First-principles data

According to DFT (r2SCAN), intermetallic LiGa₂ in Fm3̄m has a Debye temperature derived from elastic moduli of 157.3 K.

At the GW (G0W0 from PBE) level, BN in F-43m (-1% biaxial strain in the (110) plane) shows a theoretical direct band gap of 10.97 eV. In the lab, BN (hexagonal (layered), P63/mmc) shows a smallest direct gap of 6.42 eV (film, 300 K, photocurrent excitation spectroscopy).

At the HSE06@PBE level, delafossite silver indium oxide shows a theoretical band gap of 1.5 eV. Experiment gives it an optical gap of 1.9 eV (optical onset).

According to DFT (PBEsol), molybdenum titanium nitride (MoTiN₂) in R3m (on the lattice of HfTiN2) has a resistivity–mean free path product in the basal plane of 12.41 10⁻¹⁶ Ω m² and a ρλ along the c-axis of 17.56 10⁻¹⁶ Ω m².

According to HSE06@PBE, mercury zinc sulfide (HgZnS₂) in P3m1 has a theoretical band gap of 1.5 eV.

At the PET-OMat-S (machine-learned potential) level, InBPSb in R3m shows a second-order elastic constant C44 of 34.12 GPa, a Poisson's ratio (Voigt–Reuss–Hill average) of 0.244, a Vickers hardness predicted by an empirical model of 6.348 GPa, a longitudinal sound speed in the polycrystalline material of 4.893 km s⁻¹, a vt (polycrystal) of 2.848 km s⁻¹ and a Debye temperature derived from elastic moduli of 334.2 K.

At the PET-MAD-S 1.6 (machine-learned potential) level, InAl₂BN₄ in P4̄2m (-2% uniaxial strain along [001]) shows an elastic strain energy of 2.726 meV atom⁻¹ and a σ (uniaxial, tension positive) of -4.138 GPa.

According to DFT (r2SCAN), barium copper arsenide (BaCu₂As₂) in I4/mmm has an electronic DOS in a window of about ±0.2 eV centered on the Fermi energy of 0.458 states/eV per atom.

According to DFT (r2SCAN), NbTaMo in I4mm has a ρ(300 K) of 12 micro-ohm cm.

At the DFT (PBEsol) level, Ag in Fm-3m shows a mass per unit volume of 10.76 g cm⁻³, an average distance from each atom to its closest neighbor of 2.866 Å, a lattice constant a of 4.053 Å and an average distance from Ag to its 12 nearest neighbors of 2.866 Å. As measured, Ag (Fm-3m) has a density of 10.49 g/cm³ (cubic) and a = 4.08 Å (cubic, 300 K).

According to DFT (PBEsol), PbSb2O6 in P-31m (+2% biaxial strain in the (0001) plane) has a directional harmonic mean hole mass ⟨1/mh*⟩⁻¹ of 0.698 m₀, an elastic strain energy of 9.382 meV atom⁻¹ and a mean in-plane normal stress in the tension-positive convention of 5.217 GPa.

According to GW (G0W0 from PBE), high-pressure rhombohedral KO₃Cl has a theoretical direct band gap of 8.580 eV. Experimentally, KO3Cl (P21/m) has a band gap of 8.0 eV (reflection and photoemission yield spectra).

According to DFT (r2SCAN), intermetallic Ru₂CuAl in I4̄m2 has a directionally averaged resistivity–mean free path product of 9.254 10⁻¹⁶ Ω m², a resistivity–mean free path product in the basal plane of 8.706 10⁻¹⁶ Ω m², a ρλ along the c-axis of 10.59 10⁻¹⁶ Ω m², a Poisson's ratio (Voigt–Reuss–Hill average) of 0.363, a longitudinal sound speed in the polycrystalline material of 5.843 km s⁻¹ and a vt (polycrystal) of 2.708 km s⁻¹.

According to DFT (PBEsol), Ba2MoWO8 in I-4 has a vt (polycrystal) of 2.089 km s⁻¹ and a Debye temperature derived from elastic moduli of 274.4 K.

According to DFT (r2SCAN), GaAl₂NP₂ in P3m1 has an effective mass of electrons of 0.22 m₀.

According to optB88-vdW, gold(I) sulfide (Au₂S) in Pn3̄m has a theoretical band gap of 2.0 eV.